Calculations on orthorhombic Th₂CeO₆ (space group #71) (+0.8% axial strain in the [001] direction) with r²SCANh yield a calculated Eg of 3.0 eV.
Calculations on K2LuAgI6 (space group Fm-3m) with PBE0@PBE yield a calculated Eg of 3.9 eV.
With r2SCAN, we obtain for Ni3Au3Sn2 (space group R-3m) (-1.5% biaxial strain in the (11-20) plane) a calculated Eg of 0.0 eV.
With HSEsol, we obtain for rhombohedral Hf₈O₁₃ (space group #148) a calculated Eg of 1.4 eV.
With PBEsol, we obtain for monoclinic ordered HfTa₀.₅Nb₀.₅C₂ (space group #12) a calculated Eg of 0.0 eV.
Calculations on monoclinic Zr₂TiPdSi₄ (space group #6) (+3% axial strain in the [001] direction) with optB86b-vdW yield a calculated Eg of 0.0 eV.
With HSEsol, we obtain for a sheet of RbI a calculated Eg of 5.0 eV.
Calculations on SnGe7 (space group Pmm2) (+1.6% biaxial strain in the (001) plane) with GFN1-xTB (tight binding) yield a calculated Eg of 0.0 eV. In the lab, SnGe7 (alloy, Fd-3m) shows a band gap of 0.44 eV (film, 295 K, micro-photoluminescence peak of the direct band-edge emission).
Calculations on monoclinic CuGe₄Se₂Te₃ (space group #8) with PBEsol yield a calculated Eg of 0.0 eV.
Calculations on trigonal ordered W₀.₅Mo₀.₅N (space group #164) (under biaxial strain of +1% in the (0001) plane) with PBEsol yield a calculated Eg of 0.0 eV.
With PBE0@PBE, we obtain for hexagonal ordered WSe₀.₅Te₁.₅ (space group #187) a calculated Eg of 1.5 eV.
Calculations on klockmannite CuSe (space group #194) (+1.5% (0001) biaxial strain, out-of-plane dimension fixed) with r2SCAN yield a calculated Eg of 0.0 eV.